Computed values

Q: What does LDA give for BAlN2 [Pca21] (+3% biaxial strain in the (001) plane)?
A: The orientationally averaged effective hole mass (harmonic average) is 0.700 mₑ.

Q: What does LDA give for CdHgSi2P4 [I-4]?
A: The orientationally averaged effective hole mass (harmonic average) is 0.238 mₑ.

Task: estimate the BEEF-vdW result for trigonal TiSn$_2$SSe$_5$ [#156].
Answer: orientationally averaged effective hole mass (harmonic average) 0.948 mₑ

Q: What does WC give for tetragonal Na$_2$LiPSe$_4$ [#82]?
A: The orientationally averaged effective hole mass (harmonic average) is 0.870 mₑ.

Q: What does r²SCAN give for argyrodite Li$_6$PO$_5$Cl (remark: doubtful)?
A: The orientationally averaged effective hole mass (harmonic average) is 3.382 mₑ.

Q: What does HLE17 give for orthorhombic KHS [#25] (remark: doubtful)?
A: The orientationally averaged effective hole mass (harmonic average) is 1.296 mₑ.

Task: estimate the r²SCAN result for trigonal NaInHfF$_6$ [#149] (remark: doubtful).
Answer: orientationally averaged effective hole mass (harmonic average) 1.872 mₑ

Q: What does rev-vdW-DF2 give for TeI4 [I41/amd] (remark: doubtful)?
A: The orientationally averaged effective hole mass (harmonic average) is 1.645 mₑ.

Q: What does r²SCAN give for tetragonal BaSrSnS$_4$ [#107]?
A: The orientationally averaged effective hole mass (harmonic average) is 0.929 mₑ.

Q: What does GFN1-xTB (tight binding) give for WSe2 [P-6m2] (at 4 GPa) (remark: doubtful)?
A: The orientationally averaged effective hole mass (harmonic average) is 0.736 mₑ.
Experimentally, WSe2 (1H monolayer, P63/mmc) has a hole mass of 0.42 m_e (monolayer, doped, scanning SET compressibility).

Task: estimate the rev-vdW-DF2 result for monoclinic SnGeS$_2$Se$_2$ [#8] (+2% equibiaxial strain in (100), other strain components zero).
Answer: orientationally averaged effective hole mass (harmonic average) 0.746 mₑ, ΔE vs. the undeformed cell 7.972 meV per atom and half-trace of the in-plane stress tensor (compression negative) 2.759 GPa

Task: estimate the rSCAN result for tetragonal In$_3$P$_2$As [#119].
Answer: orientationally averaged effective hole mass (harmonic average) 0.124 mₑ

Task: estimate the rVV10 result for C17H10N5O8Te4 [P-1].
Answer: orientationally averaged effective hole mass (harmonic average) 0.981 mₑ, Voigt–Reuss–Hill shear modulus 5.20 GPa, Young's modulus E in the Hill approximation 14.05 GPa and Poisson's ratio from the Hill-averaged bulk and shear moduli 0.351

Q: What does HSE06 give for rhombohedral LiInO$_2$ [#166] (remark: doubtful)?
A: The orientationally averaged effective hole mass (harmonic average) is 1.684 mₑ.

Q: What does SOGGA11 give for Rb2CdGeSe4 [I-4]?
A: The orientationally averaged effective hole mass (harmonic average) is 1.545 mₑ.

Q: What does r²SCAN give for CaV2O6 [C2/m] (-1% uniaxial strain along [010]) (remark: doubtful)?
A: The orientationally averaged effective hole mass (harmonic average) is 3.546 mₑ.